DFT results

ordered Ta0.5Nb0.5PtS3Se (Cm), (001) in-plane biaxial strain of -3%
functional: r2SCAN+D3(BJ)
V/N: 18.7 A^3/atom

Zn2OS (I-42d)
functional: LDA
V/N: 14.6 A^3/atom

Pb2CdSnTe4 (R3m), +1% uniaxial strain parallel to [0001]
functional: HISS
V/N: 32.7 A^3/atom

Nb2CoNi5 (C222)
functional: MACE-MPA-0 (machine-learned potential)
V/N: 12.5 A^3/atom

ordered In0.25Al0.75As (Pmm2)
functional: LDA
V/N: 23.5 A^3/atom

MgCdZnWO6 (R3)
functional: r2SCAN+D3(BJ)-ATM
V/N: 11.1 A^3/atom

ZrFe4Au (F-43m)
functional: HISS
V/N: 14.9 A^3/atom

ZrTi2CuN (P4/mmm)
functional: r2SCAN+SOC
V/N: 14.6 A^3/atom

Al5GaTe6 (Cm)
functional: r2SCAN+D3(BJ)
V/N: 31.3 A^3/atom

Sr4PN3 (Cm)
functional: PET-OMAD-S (machine-learned potential)
V/N: 23.8 A^3/atom

ordered In0.25Al0.75P0.5As0.5 (R3m), (0001) in-plane biaxial strain of +2%
functional: r2SCAN-L
V/N: 23.6 A^3/atom

ordered In0.4Al0.6As (I-4m2)
functional: PBEsol
V/N: 24.8 A^3/atom

ordered CuGa0.5Al0.5S2 (I-4)
functional: MS-B86bl
V/N: 18.8 A^3/atom

InCu4Sn (F-43m)
functional: HSEsol
V/N: 14.8 A^3/atom

ZnTlAlSe3Te (P1), (001) in-plane biaxial strain of -1%
functional: r²SCAN
V/N: 27.7 A^3/atom

Al4NP2As (Pmm2)
functional: r2SCAN+rVV10+SOC
V/N: 17.8 A^3/atom

AgMnInS3 (P1), (001) in-plane biaxial strain of -1%
functional: HSE06
V/N: 23.7 A^3/atom

ordered CdS0.25Te0.75 (Pmn21)
functional: r²SCAN
V/N: 32.5 A^3/atom

HfGe2 (hafnium digermanide) (Fddd)
functional: HSE06
V/N: 17.6 A^3/atom
experiment: HfGe2 (Cmcm): volume = 18.03 Å³/atom (diffraction)

Ta3RuN4 (P-6m2)
functional: rev-vdW-DF2
V/N: 10.8 A^3/atom

MnPd (P4/mmm)
functional: r²SCAN
V/N: 14.9 A^3/atom
experiment: volume = 14.84 Å³/atom (diffraction)

BiSeCl (bismuth selenochloride) (P63mc)
functional: rVV10
V/N: 30.2 A^3/atom

RuIr2Cu (P4/mmm)
functional: r²SCAN
V/N: 13.4 A^3/atom

RbNaAuAs (Ama2)
functional: PET-OMAD-S (machine-learned potential)
V/N: 27.6 A^3/atom

Ti3Mg2 (R-3m)
functional: EAM (force field)
V/N: 19.4 A^3/atom

In2Al2N3P (Cm), +1.5% uniaxial strain parallel to [001]
functional: PET-OMat-S+D3(BJ) (machine-learned potential)
V/N: 15.2 A^3/atom

ordered ZrTaSi0.5Ge0.5 (Imma), (001) in-plane biaxial strain of -1%
functional: PBEsol
V/N: 17.7 A^3/atom

ordered Sn0.8Ge0.2Te (I4)
functional: PET-OMat-S (machine-learned potential)
V/N: 32.1 A^3/atom

scheelite-type zirconium germanate, (100) in-plane biaxial strain of +1.6%
functional: PET-OMAD-S (machine-learned potential)
V/N: 10.6 A^3/atom
experiment: unstrained ZrGeO4 (I41/a): volume = 10.41 Å³/atom (diffraction)

SrNa2SiTe4 (I-42m)
functional: r²SCAN
V/N: 34.1 A^3/atom

TeO2 (tellurium dioxide) (Fdd2)
functional: r²SCAN
V/N: 16.0 A^3/atom
experiment: TeO2 (P41212): volume = 14.66 Å³/atom (diffraction)

6H-lead iodide
functional: r2SCAN+rVV10
V/N: 42.4 A^3/atom
experiment: volume = 41.84 Å³/atom (diffraction)